Simulation summary

Q: What does r2SCAN give for KHf₂Ta₇C₉ (P4/mmm, no. 123)?
A: The theoretical band gap is 0.0 eV.

Q: What does r²SCAN+rVV10 give for Ag₄TeO₅ (C2/c, no. 15)?
A: The theoretical density is 7.93 g/cm^3, the energy relative to the most stable decomposition products is -4 meV per atom and the cohesive energy Ec is 3.52 eV per atom.

Q: What does DD-r²SCANH with spin-orbit coupling give for ilmenite sodium antimonate?
A: The DD-r²SCANH Eg(min. direct) − Eg(fundamental) is 0.15 eV.

Q: What does RPBE give for a (041)-oriented surface of IrPd₄Cu₉Ga₂ (Cmmm, no. 65)?
A: The RPBE-calculated carbon adsorption energy ΔE_C* is 2.71 eV.

Task: estimate the HSE06 result for BeWN₂ (R3m, no. 160).
Answer: theoretical direct gap Eg^dir 2.04 eV

Task: estimate the HSE06 result for CuPt-ordered In2AsP (R3m).
Answer: theoretical band gap 0.8 eV

Q: What does r²SCAN+rVV10 give for Cs₃Sc₆S₁₀ (Pm, no. 6)?
A: The modulus of rigidity is 25 GPa and the modulus of elasticity is 62 GPa.

Task: estimate the r2SCAN result for HfRuTe (F-43m).
Answer: net spin moment 0.0 μB/atom

Q: What does r²SCAN+U give for Ba₆Cm₂Mo₃O₁₈ (R3̄, no. 148)?
A: The OER overpotential is 0.69 V, the ΔG(OH* → O*) is 1.92 eV, the OH adsorption free energy is 0.85 eV and the absolute deviation of ΔG_O − ΔG_OH from 1.6 eV is 0.32 eV.

Task: estimate the r2SCAN result for Cs₂B₃C₁₃ (Pmm2, no. 25).
Answer: modulus of rigidity 55 GPa and modulus of elasticity 139 GPa

Task: estimate the r²SCAN+rVV10 result for a neutral Te-site vacancy in Ba₃Ge₄Te (I4/mcm, no. 140) (tellurium chemical potential at its upper limit).
Answer: defect formation energy 3.8 eV

Task: estimate the r2SCAN result for AgPdO₂ (Pmmm, no. 47).
Answer: theoretical density 7.50 g/cm^3, energy relative to the most stable decomposition products 38 meV per atom, cohesive energy Ec 3.56 eV per atom and density of states at the Fermi level 0.38 per eV per atom

Q: What does HSE06 give for PbTiSiO₅ (C2/c, no. 15)?
A: The formation enthalpy is -2.6 eV per atom.

Q: What does r²SCAN+U+rVV10 give for Mn₃H₄As₂O₈ (P3̄, no. 147) (remark: the magnetic order is undecided)?
A: The net spin moment is 0.3 μB/atom.

Q: What does r2SCAN give for the (001) surface of Mn7Si2B6 (I-4m2)?
A: The surface energy γ is 1.9 J/m2.

Q: What does r2SCAN give for Ta₄₈Ge₁₅Se (P1, no. 1)?
A: The modulus of rigidity is 81 GPa and the modulus of elasticity is 217 GPa.

Task: estimate the r²SCAN+rVV10 result for PdCuBe₄ (F4̄3m, no. 216).
Answer: net spin moment 0.0 μB/atom

Q: What does HSE06 give for Ni₅Sb₄O₁₅ (P3̄, no. 147)?
A: The theoretical band gap is 1.4 eV.

Task: estimate the r2SCAN result for Tc₂MnPd₃ (P6̄2m, no. 189).
Answer: formation enthalpy 0.0 eV per atom

Task: estimate the r²SCAN+rVV10 result for K₃GeTe₃ (C2/c, no. 15).
Answer: atomic volume 37 Å3/atom
In experiments on it, the volume is 37.66 Å³/atom (diffraction).

Task: estimate the r2SCAN result for Mn₄Ni₅Al₃ (P3m1, no. 156).
Answer: formation enthalpy -0.4 eV per atom

Q: What does r2SCAN give for BaCaZnGa₂SnO₈ (Pc, no. 7)?
A: The theoretical density is 5.12 g/cm^3, the energy relative to the most stable decomposition products is 98 meV per atom and the cohesive energy Ec is 4.89 eV per atom.

Task: estimate the r2SCAN result for BeAl2O4 (Fd-3m).
Answer: theoretical band gap 7.7 eV
As measured, BeAl2O4 (Pnma) has a band gap of 9.0 eV (approximate value).

Task: estimate the r2SCAN result for a (0001)-oriented surface of Hf₂Zr₂HgC₃Bi₂ (P3̄m1, no. 164).
Answer: surface energy γ 0.1 J/m2

Task: estimate the r²SCAN+rVV10 result for Pb₈Tb₁₈MgI₁₈ (P3̄m1, no. 164).
Answer: theoretical density 7.16 g/cm^3, energy relative to the most stable decomposition products 34 meV per atom and density of states at the Fermi level 0.24 per eV per atom

Task: estimate the the study of doping limits (r²SCAN+rVV10, against HSE06's band edges) result for alpha-GeSe (Pnma).
Answer: depth of the n-type pinning level below the bottom of the conduction band 0.46 eV

Task: estimate the r2SCAN result for CaYNiGa₃ (Cm, no. 8).
Answer: formation enthalpy -0.6 eV per atom

Task: estimate the HSE06 result for KMg₆AlGe₃O₁₃(OH)F (P1, no. 1).
Answer: theoretical direct gap Eg^dir 4.31 eV

Task: estimate the a learned potential, on slabs that it relaxed and DFT didn't result for Mg₃HgTe₄ (P4̄3m, no. 215).
Answer: mean surface energy γ of the equilibrium morphology (slabs relaxed by ML force field, not by DFT) 0.43 J/m2, relative area of the predominant {hkl} family on the equilibrium crystal shape (ECS), from MLIP-optimized slabs without DFT reoptimization 81 %, flatness of the equilibrium crystal shape from slabs relaxed with a machine-learning potential rather than DFT 1, Wulff shape elongation (MLIP-relaxed slabs, no DFT relaxation) 1 and sphericity of the equilibrium crystal shape from slabs relaxed with a machine-learning potential rather than DFT 0.93

Q: What does r2SCAN give for Os₂GeSi (P2₁, no. 4)?
A: The B0 is 209 GPa.

Task: estimate the r2SCAN result for a neutral Zn vacancy in Mg10Zn10W6ON24Te (P3).
Answer: change in total cell magnetization due to one vacancy 0.00 μB

Task: estimate the RPBE result for a (0001)-oriented surface of Ni₂GaSi (P6̄m2, no. 187) (slab: large).
Answer: RPBE-calculated hydrogen adsorption energy ΔE_H* -0.39 eV, RPBE-calculated chlorine adsorption energy ΔE_Cl* -0.93 eV and difference in energy of adsorption (H minus Cl) at the GGA-RPBE level 0.54 eV